With r2SCANh, we obtain for Ca3Al2Si3O12 (Ia-3d) a bulk modulus K of 175 GPa. When it is measured, the bulk modulus is 169.1 GPa (grossular).
With PBE+D3, Reuss's bound, as under hydrostatic pressure, we obtain for rutile GeO2 (P42/mnm) a bulk modulus K of 210 GPa. Measurements on GeO2 (P42/mnm) find a bulk modulus of 257.6 GPa (rutile structure, 298 K, adiabatic).
Calculations on γ′-trinickel aluminide with HSEsol yield a bulk modulus K of 199 GPa. Experiment gives Ni3Al (Pm-3m) a bulk modulus of 174 GPa.
With revTPSS, Reuss's bound, as under hydrostatic pressure, we obtain for gillespite I (BaFeSi₄O₁₀) a bulk modulus K of 78 GPa. When BaFeSi4O10 (P4/ncc) is measured, the bulk modulus is 62 GPa (gillespite I (tetragonal), single crystal, isothermal, static compression).
With r2SCAN0, we obtain for bismuth germanate (Bi₄Ge₃O₁₂) (I4̄3d) a bulk modulus K of 58 GPa.
Calculations on skutterudite rhodium triarsenide with MS2 yield a bulk modulus K of 131 GPa. Measurements on RhAs3 (Im-3) find a bulk modulus of 130 GPa (skutterudite).
With MS2, we obtain for B20 iron monosilicide a bulk modulus K of 247 GPa. In the lab, it shows a bulk modulus of 172 GPa (B20, powder, X-ray diffraction in multianvil apparatus).
With LAK, we obtain for PbAlO(BO3) (Pnma) a bulk modulus K of 89 GPa.